Calculated properties

According to DFT (r2SCAN), Ti₇W (P-1) has a calculated density of 6.27 g/cm^3, an energy above the lowest-energy combination of other phases of 72 meV per atom, an atomization energy per atom of 5.04 eV per atom and a DOS at the Fermi level of 1.09 per eV per atom.
According to r2SCAN+U, CrF₂ (Im-3m) has a calculated density of 1.92 g/cm^3 and an energy above the lowest-energy combination of other phases of 152 meV per atom. As measured, CrF2 (P21/c) has a density of 3.79 g/cm³ (298 K).
According to DFT (r2SCAN), Al₃Pd₂Ru₂Sc (R3m) has a bulk modulus B0 of 181 GPa.
At the r2SCAN+rVV10 level, Br₃CrLi (R3c) shows a maximum local magnetic moment of 3.65 Bohr magnetons, a magnetisation μ0M of 0.40 T, an absolute DOS spin polarization at EF of 100 % and an energy of the lowest non-ferromagnetic order relative to the ferromagnetic state of 8 meV per magnetic atom.
At the DFT (r2SCAN) level, YZnSn2 (P4/nmm) shows a cell volume per atom of 23.2 Å³/atom.
At the hybrid DFT (HSE06) level, BN (Fmm2) shows a theoretical smallest direct band-gap energy Eg,dir of 5.88 eV. Experiment gives BN (hexagonal (layered), P63/mmc) a smallest direct gap of 6.42 eV (film, 300 K, photocurrent excitation spectroscopy).
At the r2SCAN+rVV10 level, BaNaRh (Cmcm) shows a calculated density of 4.32 g/cm^3, an energy above the lowest-energy combination of other phases of 30 meV per atom, an atomization energy per atom of 3.15 eV per atom and a DOS at the Fermi level of 0.50 per eV per atom.
At the DFT (PBE) level, BaKS₄V (P2₁/m) shows a cell volume per atom of 30.0 Å³/atom.
At the r2SCAN+rVV10 level, KAuTe (Pmma) shows a total magnetic moment per atom of 0.00 μB/atom.
According to DFT (r2SCAN), B₄ReW₃ (Imm2) (spin polarisation off) has a cell volume per atom of 10.2 Å³/atom.
At the DFT (r2SCAN) level, B2 AuLi shows a total magnetic moment per atom of 0.00 μB/atom.
According to r2SCAN+rVV10, K₂Nb₄O₁₇Rb₂V₂ (P-3m1) has a modulus of elasticity in shear of 52 GPa and a Young's modulus (Y) of 125 GPa.
According to DFT (r2SCAN), CrH₄Li₃O (Cm) has a formation energy of -0.78 eV per atom.
At the PBEsol+DMFT at 600 K level, Sr2CoMnO5 (Ima2) (double counting: following, kelvin: 600) shows a relative spectral weight of the magnetic ions at the poorer edge of that gap of 0.0 %.
At the rev-vdW-DF2 level, PbSnTe₂ (R-3m) shows a total magnetic moment per atom of 0.00 μB/atom.
According to DFT (r2SCAN), BBa₂O₆Ta (Cc) has a cell volume per atom of 14.9 Å³/atom.
At the DFT (PBE) level, cubic double perovskite CoLa₂MnO₆ (Fm-3m) shows a calculated density of 6.96 g/cm^3 and an atomization energy per atom of 6.02 eV per atom.
According to DFT (r2SCAN), AlLa₃ (Pm-3n) has a calculated density of 5.67 g/cm^3, an atomization energy per atom of 3.98 eV per atom and a DOS at the Fermi level of 0.983 per eV per atom. As measured, AlLa3 (hexagonal, P63/mmc) has a density of 5.971 g/cm³ (X-ray density).
At the GW (G0W0 from r2SCAN) level, Ba₃Cd₂Sb₂Te₂ (P-3m1) (start: r²SCAN) shows a theoretical bandgap energy of 0.87 eV.
At the DFT (r2SCAN) level, Fe₃NNa₂O₄ (P2₁) shows a calculated density of 3.71 g/cm^3 and an atomization energy per atom of 4.61 eV per atom.
According to DFT (r2SCAN), As₂CoNaNi (I-4m2) has a bulk modulus B0 of 64 GPa.
According to r2SCAN+rVV10, BaLi₄NaSb₃ (P4/mmm) has a cell volume per atom of 23.7 Å³/atom.
At the DFT (r2SCAN) level, Cl₃CsV (P6₃/mmc) shows a calculated density of 3.48 g/cm^3, an energy above the lowest-energy combination of other phases of -68 meV per atom and an atomization energy per atom of 3.88 eV per atom.
At the DFT (PBE) level, CoFeZr (Imma) shows a cell volume per atom of 14.1 Å³/atom.
At the DFT (r2SCAN) level, Au₄CSc₃ (Immm) shows a formation energy of -0.58 eV per atom.
According to DFT (PBE), CaLaO₄Sc (C2/m) has a total magnetic moment per atom of 0.00 μB/atom.
According to DFT (r2SCAN), NO₃Tl₃ (Pm) has a calculated density of 7.31 g/cm^3 and an atomization energy per atom of 3.30 eV per atom.
At the DFT (r2SCAN) level, FLuSe (P6₃/mmc) shows a cell volume per atom of 20.2 Å³/atom.
According to DFT (PBE), AlDyIr₂Si (P4/nmm) (remark: 4f moments left out) has a total magnetic moment per atom of 0.00 μB/atom.
At the DFT (r2SCAN) level, F₄H₂Mg (P2₁/c) shows an ion-clamped dielectric constant of 1.89.
According to DFT (r2SCAN), CrAlSi (P3212) (no spin) has a modulus of elasticity in shear of 117 GPa and a Young's modulus (Y) of 288 GPa.
According to DFT (r2SCAN), CuFe₂Na₂O₆ (P1) has a formation energy of -1.41 eV per atom.